formula	symmetry	system	functional	B_0 [GPa]	measured
trigonal In2AlAs3 (indium aluminum arsenide)	P3m1	-	DFT-PBEsol	60	-
cubic K4ClF3	Pm-3m	-	PET-OMAD-S (machine-learned potential)	24	-
CdTe (cadmium telluride)	-	(001) plane strained biaxially by -2.4%	DFT-PBEsol	45	unstrained CdTe (zincblende, F-43m): bulk modulus = 42.4 GPa
zincblende zinc oxide	-	under 1.5 GPa pressure	DFT-PBEsol	154	ZnO (P63mc) at ambient pressure: bulk modulus = 143 GPa
trigonal Al3P2As	P3m1	-	PET-OMat-S (machine-learned potential)	77	-
tetragonal intermetallic Ti2CuGa	P4/mmm	-	DFT-PBEsol	137	-
wurtzite zinc sulphide	P6_3mc	(11-20) plane strained biaxially by -1%	DFT-PBEsol	84	unstrained ZnS (P63mc): bulk modulus = 76 GPa (single crystal)
trigonal B8P7N	P3m1	-	PET-OMAD-S (machine-learned potential)	177	-